DFT results

Experimentally, unstrained MgTe (wurtzite, P63mc) has a = 4.54, c = 7.39 Å (298 K) and a density of 3.86 g/cm³ (calculated density). When wurtzite MgTe ((0001) in-plane biaxial strain of -1%) is calculated with GGA-PBE, the unit-cell parameter a is 4.561 Å, the unit-cell edge length c is 7.561 Å, the crystal density is 3.704 g/cc, the mean nearest-neighbour distance is 2.803 Å, the shortest Mg–neighbor distance in the first coordination shell is 2.803 Å and the maximum first-shell bond length around magnesium is 2.819 Å.
When Pb2SnSSe2 (Immm) (-1.5% uniaxial strain along [100]) is calculated with GGA-PBEsol, the unit-cell parameter a is 4.159 Å, the b lattice parameter is 6.005 Å, the unit-cell edge length c is 12.82 Å, the crystal density is 7.497 g/cc, the mean nearest-neighbour distance is 2.944 Å and the shortest Se–neighbor distance in the first coordination shell is 2.956 Å.
When unstrained SrHfO3 (perovskite) is measured, the density is 7.74 g/cm³ (from unit-cell volume). We ran GGA-PBEsol on tetragonal SrHfO3 (I4/mcm) (-1.5% biaxial strain in the (001) plane) and found that its unit-cell parameter a is 5.629 Å, its unit-cell edge length c is 8.335 Å, its crystal density is 7.902 g/cc, its mean nearest-neighbour distance is 2.160 Å, its shortest Sr–neighbor distance in the first coordination shell is 2.562 Å and its maximum first-shell bond length around strontium is 2.814 Å.
We ran GGA-PBE on Hg2ZnS2Se (P3m1) (-1% uniaxial strain along [1-100]) and found that its unit-cell parameter a is 4.125 Å, its unit-cell edge length c is 10.36 Å, its crystal density is 6.580 g/cc, its mean nearest-neighbour distance is 2.509 Å, its shortest S–neighbor distance in the first coordination shell is 2.463 Å and its maximum first-shell bond length around sulfur is 2.583 Å.
When orthorhombic ordered TiSi₀.₅Ge₀.₅ (Pmmm) (under an applied pressure of 20 GPa) is calculated with GGA-PBEsol, the unit-cell parameter a is 3.525 Å, the b lattice parameter is 3.694 Å, the unit-cell edge length c is 4.039 Å, the crystal density is 6.201 g/cc, the mean nearest-neighbour distance is 2.553 Å and the shortest Ti–neighbor distance in the first coordination shell is 2.553 Å.
Experimentally, BaTiO3 (R3m) has a = 5.655, c = 6.955 Å (diffraction). Experimentally, BaTiO3 (perovskite, P4mm) has a density of 6.02 g/cm³. We ran GGA-PBE on rhombohedral BaTiO₃ and found that its unit-cell parameter a is 5.748 Å, its unit-cell edge length c is 7.097 Å, its crystal density is 5.720 g/cc, its mean nearest-neighbour distance is 2.058 Å and its shortest interatomic distance involving Ti is 1.872 Å.
Experiment gives Tc2Al (I4/mmm) a = 2.977, c = 9.476 Å (MoSi2 type) and a density of 8.895 g/cm³ (X-ray). When tetragonal Tc₂Al (I4/mmm) is calculated with GGA-PBEsol, the unit-cell parameter a is 2.952 Å, the unit-cell edge length c is 9.469 Å, the crystal density is 8.970 g/cc, the mean nearest-neighbour distance is 2.599 Å, the shortest Tc–neighbor distance in the first coordination shell is 2.582 Å and the maximum first-shell bond length around technetium is 3.214 Å.
We ran r²SCAN on CdZnS2 (R3m) (-1.6% uniaxial strain along [0001]) and found that its unit-cell parameter a is 3.987 Å, its unit-cell edge length c is 19.40 Å, its crystal density is 4.513 g/cc, its mean nearest-neighbour distance is 2.378 Å, its shortest Zn–neighbor distance in the first coordination shell is 2.309 Å and its maximum first-shell bond length around zinc is 2.397 Å.
We ran GGA-PBEsol on an atomically thin sheet of ordered Sn₀.₃₇₅Ge₀.₆₂₅S₀.₅Se₀.₅ and found that its unit-cell parameter a is 3.910 Å, its b lattice parameter is 8.381 Å, its mean nearest-neighbour distance is 2.512 Å, its vertical height h between the lowest and highest atoms is 8.169 Å, its shortest S–neighbor distance in the first coordination shell is 2.387 Å and its maximum first-shell bond length around sulfur is 2.699 Å.
When InGaTeSe (Ima2) is calculated with r²SCAN, the unit-cell parameter a is 6.521 Å, the b lattice parameter is 8.401 Å, the unit-cell edge length c is 8.361 Å, the crystal density is 5.672 g/cc, the mean nearest-neighbour distance is 2.694 Å and the shortest In–neighbor distance in the first coordination shell is 3.260 Å.
Experimentally, unstrained HfS2 (P-3m1) has a density of 6.03 g/cm³. We ran GGA-PBE on cubic HfS₂ (Fd3̄m) ((111) in-plane biaxial strain of +2%) and found that its unit-cell parameter a is 10.49 Å, its crystal density is 5.587 g/cc, its mean nearest-neighbour distance is 2.562 Å, its shortest S–neighbor distance in the first coordination shell is 2.557 Å, its maximum first-shell bond length around sulfur is 2.575 Å and its (111) out-of-plane strain is -0.796 %.
When orthorhombic GeSi₂O₆ (C222) (under uniaxial strain of -1.5% in the [001] direction) is calculated with GGA-PBEsol, the unit-cell parameter a is 5.171 Å, the b lattice parameter is 9.114 Å, the unit-cell edge length c is 5.582 Å, the crystal density is 2.838 g/cc, the mean nearest-neighbour distance is 1.629 Å and the shortest Si–neighbor distance in the first coordination shell is 1.614 Å.
We ran r²SCAN on tetragonal Mg₂YCP (P4mm) and found that its unit-cell parameter a is 4.125 Å, its unit-cell edge length c is 5.379 Å, its crystal density is 3.275 g/cc and its mean nearest-neighbour distance is 2.287 Å.
We ran r²SCAN on monoclinic ordered HfTa₁.₅Nb₀.₅C₃ (Pm) ((001) in-plane biaxial strain of -3%) and found that its unit-cell parameter a is 5.373 Å, its b lattice parameter is 3.102 Å, its unit-cell edge length c is 7.974 Å, its crystal density is 13.30 g/cc, its mean nearest-neighbour distance is 2.216 Å and its shortest Nb–neighbor distance in the first coordination shell is 2.220 Å.
We ran r²SCAN on tetragonal ordered HfSn₀.₅Si₀.₂₅Ge₀.₂₅O₄ (P4̄m2) (under uniaxial strain of -1.6% in the [110] direction) and found that its unit-cell parameter a is 6.673 Å, its unit-cell edge length c is 6.471 Å, its crystal density is 7.542 g/cc, its mean nearest-neighbour distance is 1.856 Å, its shortest Ge–neighbor distance in the first coordination shell is 1.756 Å and its maximum first-shell bond length around germanium is 1.756 Å.
We ran GGA-PBE on rhombohedral Nb₂CSi (R3̄m) (under an applied pressure of 5 GPa) and found that its unit-cell parameter a is 3.154 Å, its unit-cell edge length c is 19.37 Å, its crystal density is 6.747 g/cc, its mean nearest-neighbour distance is 2.313 Å, its shortest Si–neighbor distance in the first coordination shell is 2.736 Å and its maximum first-shell bond length around silicon is 2.736 Å.
We ran GGA-PBEsol on an atomically thin sheet of ordered MoSe₀.₅Te₁.₅ and found that its unit-cell parameter a is 3.428 Å, its b lattice parameter is 5.931 Å, its mean nearest-neighbour distance is 2.610 Å, its vertical height h between the lowest and highest atoms is 3.676 Å, its shortest Se–neighbor distance in the first coordination shell is 2.521 Å and its maximum first-shell bond length around selenium is 2.531 Å.
We ran r²SCAN on Al4PSbAs2 (I-4) and found that its unit-cell parameter a is 5.751 Å, its unit-cell edge length c is 11.48 Å, its crystal density is 3.589 g/cc, its mean nearest-neighbour distance is 2.448 Å, its shortest Sb–neighbor distance in the first coordination shell is 2.620 Å and its maximum first-shell bond length around antimony is 2.620 Å.
We ran PBE+D3(BJ) on AlB2N3 (P-3m1) and found that its unit-cell parameter a is 2.701 Å, its unit-cell edge length c is 20.57 Å, its crystal density is 2.315 g/cc and its mean nearest-neighbour distance is 1.591 Å.
When monoclinic MnFeAs₂O₇ (C2) is calculated with PBE+U, the unit-cell parameter a is 6.764 Å, the b lattice parameter is 8.913 Å, the unit-cell edge length c is 4.850 Å and the interaxial angle β in the conventional cell is 102.1 degrees.
We ran PBE+D3(BJ) on trigonal Sn₃S₄Se₂ (P3m1) ((0001) in-plane biaxial strain of +2.4%) and found that its unit-cell parameter a is 3.810 Å, its unit-cell edge length c is 17.13 Å, its crystal density is 4.954 g/cc, its mean nearest-neighbour distance is 2.644 Å, its shortest S–neighbor distance in the first coordination shell is 2.618 Å and its maximum first-shell bond length around sulfur is 2.629 Å.
We ran GGA-PBE on trigonal LiBaGaF₆ (P3̄1c) (under uniaxial strain of +1% in the [0001] direction) and found that its unit-cell parameter a is 5.309 Å, its unit-cell edge length c is 11.29 Å, its crystal density is 3.952 g/cc, its mean nearest-neighbour distance is 2.027 Å, its shortest Ga–neighbor distance in the first coordination shell is 1.933 Å and its maximum first-shell bond length around gallium is 1.933 Å.
Experiment gives HgGa2Se4 (I-4) a = 5.715, c = 10.78 Å (defect chalcopyrite, 298 K) and a density of 6.18 g/cm³ (defect chalcopyrite). When defect chalcopyrite HgGa₂Se₄ is calculated with r²SCAN, the unit-cell parameter a is 5.811 Å, the unit-cell edge length c is 10.85 Å, the crystal density is 5.947 g/cc and the mean nearest-neighbour distance is 2.460 Å.
When tetragonal Mn₂CoPd (P4/mmm) (under uniaxial strain of -2% in the [001] direction) is calculated with GGA-PBEsol, the unit-cell parameter a is 2.946 Å, the unit-cell edge length c is 5.883 Å, the crystal density is 8.953 g/cc, the mean nearest-neighbour distance is 2.517 Å, the shortest Co–neighbor distance in the first coordination shell is 2.482 Å and the maximum first-shell bond length around cobalt is 2.482 Å.
We ran GGA-PBEsol on TiZr2TaSi4 (Pmm2) and found that its unit-cell parameter a is 3.686 Å, its b lattice parameter is 7.442 Å, its unit-cell edge length c is 4.799 Å, its crystal density is 6.604 g/cc and its mean nearest-neighbour distance is 2.612 Å.
When orthorhombic PdNiGe₂ (Pmn2₁) (under uniaxial strain of -1% in the [001] direction) is calculated with GGA-PBEsol, the unit-cell parameter a is 3.536 Å, the b lattice parameter is 5.547 Å, the unit-cell edge length c is 5.919 Å, the crystal density is 8.878 g/cc, the mean nearest-neighbour distance is 2.403 Å and the shortest Pd–neighbor distance in the first coordination shell is 2.397 Å.
When rhombohedral Ca₃InFeO₆ (R3̄c) is calculated with PBE+U, the unit-cell parameter a is 9.382 Å and the unit-cell edge length c is 11.08 Å.
When orthorhombic ordered WGe₀.₂Si₁.₈ (Imm2) (under uniaxial strain of -3.6% in the [010] direction) is calculated with GGA-PBEsol, the unit-cell parameter a is 3.250 Å, the b lattice parameter is 15.52 Å, the unit-cell edge length c is 7.905 Å, the crystal density is 10.37 g/cc, the mean nearest-neighbour distance is 2.588 Å and the shortest W–neighbor distance in the first coordination shell is 2.571 Å.
We ran GGA-PBEsol on Ca2TiPtO6 (C2/m) (+0.5% biaxial strain in the (010) plane) and found that its unit-cell parameter a is 9.935 Å, its b lattice parameter is 3.049 Å, its unit-cell edge length c is 7.385 Å, its crystal density is 6.223 g/cc, its mean nearest-neighbour distance is 2.052 Å and its shortest Ti–neighbor distance in the first coordination shell is 1.934 Å.
We ran r²SCAN on In3AlB2As6 (Cm) (at 2.5 GPa) and found that its unit-cell parameter a is 14.87 Å, its b lattice parameter is 3.861 Å, its unit-cell edge length c is 9.300 Å, its crystal density is 5.454 g/cc, its mean nearest-neighbour distance is 2.263 Å and its average distance from the As site to the atoms in its nearest-neighbour shell is 2.192 Å.
Measurements on Sb2Se3 (Pnma) find a = 11.68 Å (300 K, on the paper's own axes). Measurements on unstrained Sb2Se3 (orthorhombic, Pnma) find a density of 5.81 g/cm³. When orthorhombic Sb₂Se₃ (Pnma) ((100) in-plane biaxial strain of +1.5%) is calculated with PBE+D3(BJ), the unit-cell parameter a is 11.53 Å, the b lattice parameter is 4.049 Å, the unit-cell edge length c is 11.48 Å, the crystal density is 5.955 g/cc, the mean nearest-neighbour distance is 2.688 Å and the shortest Sb–neighbor distance in the first coordination shell is 2.634 Å.
When orthorhombic Ru₃Co₅ (Pmm2) ((010) in-plane biaxial strain of +1.5%) is calculated with LDA, the unit-cell parameter a is 3.572 Å, the b lattice parameter is 4.991 Å, the unit-cell edge length c is 5.057 Å, the crystal density is 11.01 g/cc, the mean nearest-neighbour distance is 2.443 Å and the shortest Co–neighbor distance in the first coordination shell is 2.430 Å.